Formula  Symmetry  Case  Functional  Average volume per atom [Å³/atom]  observed
ordered Mo1.5W0.5N  #25  +2% uniaxial strain along [001]  r2SCAN+SOC  12.1  -
Fe-Ni compound Fe7Ni  #166  -  EAM (force field)  11.7  -
Sn2GeSi2  R-3m  -1.6% biaxial strain in the (0001) plane  r2SCAN  25.6  -
calcium iridium copper silicide (CaIrCuSi2)  #119  -  LDA  15.8  -
Ir-Cu-Ag compound IrCu3Ag2  #164  -  OFR2  13.7  -
lead magnesium tin telluride (Pb2MgSnTe4)  #166  -  PBEsol  31.0  -
PtAsO2F6  #65  -  rVV10  13.5  -
strontium zirconium oxide (SrZrO3)  #74  -  rigid-ion Morse (force field)  14.1  SrZrO3 (Pnma): volume 13.79 Å³/atom (diffraction)
lanthanum indium fluoride (LaInF6)  #225  +2% biaxial strain in the (001) plane  HSE06  22.2  -
Sc8CoIr  P-1  -  PET-OMat-S (machine-learned potential)  21.3  -
YCuOTe  #129  -  r2SCAN  18.6  -
gamma′-GaSe  -  at 3 GPa  rev-vdW-DF2  23.1  GaSe (P63/mmc) at ambient pressure: volume 24.13 Å³/atom (diffraction)